t-ZrO$_{2}$, ε_[110] = -0.75%, uniaxial / GGA-PBEsol (remark: without LO-TO splitting) / ω$_{max}$(Γ): 644 cm⁻¹ [expt.: unstrained ZrO2 (tetragonal, P42/nmc): highest zone-centre phonon 648 cm⁻¹ (powder, Raman spectroscopy)]